Calculated properties

Q: What does PET-MAD-S 1.6 (machine-learned potential) give for antifluorite Li2Te (Fm-3m)?
A: The mean atomic volume is 23 A^3/atom.
Experiment gives Li2Te (Fm-3m) a volume of 22.93 Å³/atom (diffraction).

Q: What does PBEsol give for TaHfC2 (P4/mmm, tetragonal)?
A: The mean atomic volume is 12 A^3/atom.

Q: What does LDA give for LiH (Fm-3m, cubic) (at 5 GPa)?
A: The mean atomic volume is 7 A^3/atom.
Measurements on LiH (Fm-3m) at ambient pressure find a volume of 8.45 Å³/atom (diffraction).

Task: estimate the PBEsol result for IrRu (P-6m2, hexagonal).
Answer: mean atomic volume 14 A^3/atom

Q: What does PBEsol give for zinc-blende AlP (F-43m, cubic)?
A: The mean atomic volume is 20 A^3/atom.

Q: What does PET-OMat-S (machine-learned potential) give for wurtzite ZnTe?
A: The mean atomic volume is 30 A^3/atom.
As measured, it has a volume of 27.59 Å³/atom (diffraction).

Task: estimate the PET-MAD-S 1.6 (machine-learned potential) result for AlBPSb (P3m1, trigonal) (at 6 GPa).
Answer: mean atomic volume 18 A^3/atom

Q: What does SevenNet-0 (machine-learned potential) give for Ta3Sb (Pm-3n)?
A: The mean atomic volume is 19 A^3/atom.
Experiment gives Ta3Sb (Pm-3n) a volume of 18.24 Å³/atom (diffraction).

Q: What does MACE-MPA-0 (machine-learned potential) give for GaBAsSb (R3m, rhombohedral) (+1.6% biaxial strain in the (0001) plane)?
A: The mean atomic volume is 21 A^3/atom.

Task: estimate the PET-MAD-S 1.6 (machine-learned potential) result for B2SbP (P-4m2, tetragonal).
Answer: mean atomic volume 15 A^3/atom

Q: What does PBEsol give for Al2InP2As (I-4m2, tetragonal)?
A: The mean atomic volume is 23 A^3/atom.

Q: What does SCAN give for Al2AsP (P-4m2, tetragonal)?
A: The mean atomic volume is 22 A^3/atom.

Task: estimate the PET-OMat-S (machine-learned potential) result for fluorite-type NbH2 (Fm-3m) (+2.4% uniaxial strain along [001]).
Answer: mean atomic volume 8 A^3/atom
Experiment gives unstrained NbH2 (Fm-3m) a volume of 7.92 Å³/atom (diffraction).

Task: estimate the PET-OMAD-S+D3(BJ) (machine-learned potential) result for BAl2As3 (I-4m2, tetragonal).
Answer: mean atomic volume 19 A^3/atom

Q: What does PBEsol give for VZrC2 (R-3m, rhombohedral)?
A: The mean atomic volume is 11 A^3/atom.

Q: What does PBE give for NaCl-type BaTe?
A: The mean atomic volume is 44 A^3/atom.
Experiment gives it a volume of 42.62 Å³/atom (diffraction).